wolframite-type MgWO4 (P2/c), Ag-for-Mg substitution (Ag_Mg), 1 in 4 by DD-RSH-CAM (remark: doubtful) -> theoretical widest gap near the Fermi level 3.300 eV; vs experiment: undoped MgWO4 (wolframite, monoclinic, P2/c): band gap 4.06 eV
PdSi2P3 (Imm2), neutral P monovacancy (V_P) (next to 1 Pd and 3 Si), 30-atom cell, from the pure elements by PET-OMat-S (machine-learned potential) -> defect formation energy 2.62 eV
W2TiMoS8 (Pmm2) by r2SCAN+D3(BJ) -> lattice constant a 3.194 Å, lattice constant b 12.21 Å, lattice constant c 5.578 Å
MgLa2Y(100) (I-4m2), 7.4 Å film by HSE -> work function 2.93 eV
ilmenite-type MgTiO3, Hf-for-Mg substitution (Hf_Mg), 1 in 8 by r²SCAN -> lattice constant a 5.086 Å, lattice constant c 13.93 Å, mean distance from the doped site to its 6 nearest neighbours 2.073 Å, change in volume per atom 1.739 %
HfPd5Zn (P4/mmm), neutral Pd monovacancy (V_Pd) (12-fold site), 28-atom cell by BEEF-vdW -> density of states within about 0.4 eV of the Fermi level 0.414 states/eV per atom
Hf3Co6B3SiGe2 (Fmm2) by GGA-PBEsol (remark: doubtful: it relaxed to a cell whose proportions differ from the given one's by over 8%) -> energy of formation -0.65 eV/atom
KBiSTe(11-20) (R3m), 6.4 Å film by HSE12 -> electron affinity 3.04 eV
Rb2MgMnF6 (Fm-3m), In-for-Mg substitution (In_Mg), 1 in 4 by mBEEF (remark: doubtful: it includes the strain energy of another functional's geometry) -> substitution energy 5.46 eV
MgPt2Ga (I4/mmm), neutral Ga monovacancy (V_Ga), 32-atom cell by rMS-RPBEl -> density of states within about 0.4 eV of the Fermi level 0.221 states/eV per atom
Sc3Si5 (P31m), neutral Si monovacancy (V_Si) (3-fold site), 24-atom cell by HISS -> density of states within about 0.4 eV of the Fermi level 0.275 states/eV per atom
SiS2 (P2_1/c), Bi-for-Si substitution (Bi_Si), 1 in 12 by LDA (remark: doubtful: it includes the strain energy of another functional's geometry) -> substitution energy 3.09 eV
AgAl7 (Fm-3m), Cd-for-Ag substitution (Cd_Ag), 1 in 4 by rVV10 (remark: doubtful) -> density of states within about 0.4 eV of the Fermi level 0.367 states/eV per atom
Li2TeF6 (P-31m), (10-10) surface, 13.1 Å film by HSEsol (remark: doubtful: it includes the strain energy of another functional's geometry) -> surface energy 0.27 J/m2
Ca2CuS3 (C2/m) by r²SCAN -> density of states within about 0.4 eV of the Fermi level 0.120 states/eV per atom
MoReSn2S8 (P1) by OFR2 -> density of states within about 0.4 eV of the Fermi level 0.318 states/eV per atom